Calculated properties

Calculations on β-B2O3 in Cmc21 (temperature: 300, bands: hse06, carriers: electrons, doping: 19) with strained cells' stresses (r2SCAN) yield a P-wave modulus M as provided to AMSET of 402 GPa. Calculations on Mn2FeO3 in I-4m2 with r2SCAN+U yield a formation enthalpy of -1.8 eV per atom. Calculations on cubic RuFeTi2 in No. 225 with revTPSS yield a formation enthalpy of -0.6 eV per atom. With r2SCAN meta-GGA, we obtain for Zn2BiSb3 in P41 a modulus of rigidity (G) of 22 GPa and an elastic modulus of 56 GPa. Calculations on Ga11Ti2V11O48 in P1 with Meep, on r2SCAN with the gap of HSE06 yield an ER of the wire-grid polarizer (WGP) at 193 nm of 54.6 dB. With r2SCAN with spin-orbit coupling, we obtain for tetragonal PdCaO2 in No. 123 an E_inv (r2SCAN, negative for inverted bands) of 0.08 eV. Calculations on a (021)-oriented surface of orthorhombic BeSiAsP in No. 25 with r2SCAN meta-GGA (remark: may be polar) yield a surface energy of 1.3 J/m². With r2SCAN+rVV10, we obtain for tetragonal ordered AgHg0.75Zn0.25AuO4 in No. 81 a calculated smallest valence-to-conduction band separation at the same k-point of 0.90 eV. Calculations on orthorhombic Be2Zr3Ge2 in No. 71 (spin-orbit: if heavy) with phonons alone in r2SCAN, at 300 K yield a ρph(300 K) from r2SCAN with any SOC correction of 19.61 μΩ-cm and a conduction-electron mean free path at 300 K calculated with r2SCAN plus any correction for spin-orbit interaction of 10.7 nm. With r2SCAN+rVV10, we obtain for tetragonal ordered Sn0.5Ge0.5Se2 in No. 82 a formation enthalpy of -0.3 eV per atom. Calculations on the (13-3) surface of Sc12C5S7 in C2/m with r2SCAN meta-GGA yield a work function φ of 3.2 eV. With r2SCAN meta-GGA, we obtain for a (010)-oriented surface of orthorhombic Ta2Ba2O7 in No. 63 an IP of 7.1 eV. With r2SCAN meta-GGA, we obtain for orthorhombic CuLiSi in No. 62 a formation enthalpy of -0.2 eV per atom. With Boltzmann equation in r2SCAN+U, we obtain for orthorhombic Mn3Sr4O10 in No. 64 (temperature: 300) (remark: without scattering by spins) an average κ_lat (r2SCAN+U, 300 K) of 1.90 W m⁻¹ K⁻¹, a lattice thermal conductivity along the least conductive direction at 300 K (BTE, r2SCAN+U) of 1.27 W m⁻¹ K⁻¹ and a lattice thermal conductivity anisotropy κ_max/κ_min at 300 K (r2SCAN+U, BTE) of 1.93. With r2SCAN+rVV10, we obtain for tetragonal BiIn2K2As in No. 129 an Ep,mid/Ep,max of the three principal plasma energies of 1, a solar absorptivity of a planar surface of 57 %, a visible light transmittance of a film 10 nm thick of 39 %, a Q_LSP (−ε′/ε″) at 1550 nm of 2.57, a 1550 nm reflectivity of 66 % and a polarization-dependent reflectance difference (1550 nm) of 68 points. Calculations on tetragonal InZn3O4 in No. 121 (spin-orbit: if heavy) with linear response in r2SCAN yield a dimensionless e-ph coupling constant of 0.47. Calculations on a (010)-oriented surface of monoclinic Si2Te3 in No. 8 with r2SCAN meta-GGA yield a surface energy of 0.4 J/m². With r2SCAN meta-GGA, we obtain for a (112)-oriented surface of tetragonal TcW in No. 131 a work function φ of 4.6 eV. Calculations on a (40-1)-oriented surface of monoclinic Pt5Mg6H7 in No. 12 with r2SCAN meta-GGA yield a surface energy of 0.8 J/m². With r2SCAN meta-GGA, we obtain for a (100)-oriented surface of tetragonal MoBeO4 in No. 82 an IP of 8.7 eV. Calculations on cubic NiScAs in No. 216 with Meep, on r2SCAN with the gap of HSE06 yield an ER of the wire-grid polarizer (WGP) at 365 nm of 39.2 dB and a transmission of the wire grid at 365 nm of 62 %. Calculations on rhombohedral Ti3Zn2O8 in No. 155 with r2SCANh yield an ε∞ of 4.81, a frequency of the lowest-lying optic mode at the zone centre of 40 cm⁻¹ and a highest Γ-point phonon frequency including LO–TO splitting of 787 cm⁻¹. With r2SCAN meta-GGA, we obtain for orthorhombic RhSmSe3 in No. 62 a modulus of rigidity (G) of 40 GPa and an elastic modulus of 105 GPa. With Boltzmann equation in r2SCAN, we obtain for Sc2PdB3C3Bi in P-6 (remark: without scattering by electrons) a κph anisotropy (most conductive over least conductive direction) at T = 300 K in r2SCAN of 12.4, a smallest principal value of the lattice thermal conductivity tensor at 300 K calculated with the r²SCAN functional of 2.39 W m⁻¹ K⁻¹ and an isotropic average of the lattice thermal conductivity tensor at 300 K (Boltzmann transport, r2SCAN meta-GGA) of 20.48 W m⁻¹ K⁻¹. With r2SCAN+U, we obtain for tetragonal WO3 in No. 122 a formation enthalpy of -2.2 eV per atom. In experiments on WO3 (P21/c), the formation enthalpy is -842.9 kJ/mol, or -2.184 eV/atom. Calculations on K3Ti3Bi5Te in P-6m2 with r2SCAN+rVV10 (remark: the magnetic order is undecided) yield a magnetization M of 0.0 μ_B/atom. With r2SCAN meta-GGA, we obtain for rhombohedral Y2Sr2N3 in No. 166 (spin-orbit: if heavy) a minimum eigenvalue of the electron-phonon resistivity tensor ρe-ph at 300 K of 4.34 μΩ-cm, a ratio of the resistivity along the least conductive direction to that along the most conductive of 258.01, a phonon contribution to the resistivity at 77 K from Ziman's formula with the r2SCAN functional and any spin-orbit coupling (SOC) correction of 0.69 μΩ-cm, a d ln ρe-ph/dT at T = 300 K (r2SCAN, SOC-corrected where applicable) of 0.412 % per K, a Drude relaxation time at 300 K (r2SCAN, with any spin-orbit correction) of 181.9 fs and an unscreened free-carrier plasma energy (r2SCAN meta-GGA, any SOC correction included) of 2.04 eV. With r2SCAN, for the best-conducting or the mean polarisation, we obtain for B2 TlMg a lowest plasmon energy for the most conductive or the average polarisation of 2.22 eV. Calculations on InGaVO4 in R3m with r2SCAN meta-GGA yield a polarization-dependent reflectance difference (633 nm) of 39 points, a mean imaginary relative permittivity ε″ due to interband transitions in the 800–2500 nm range of 4.2, a mean absorption cross section per unit volume of a small sphere in water at wavelengths from 700 to 1350 nm of 19.8 μm² per μm³ and a mean absorption cross section per unit volume of a small sphere in water at wavelengths from 400 to 700 nm of 20.9 μm² per μm³. With at 0 K, r2SCAN+rVV10, we obtain for monoclinic CsTiO10N3 in No. 4 a largest clamped electro-optic coefficient of 66.34 pm/V, a largest n³r at constant strain of 315.8 pm/V and a clamped (n³r/ε)_max with ε along the field of 22.98 pm/V. Calculations on rhombohedral PbGeTeSe in No. 160 with HSE06 hybrid DFT yield a calculated VBM–CBM gap of 1.0 eV. With r2SCAN+rVV10, we obtain for tetragonal ordered TlIn0.5Ga0.5Te2 in No. 121 a mean atomic volume of 32 Å3/atom.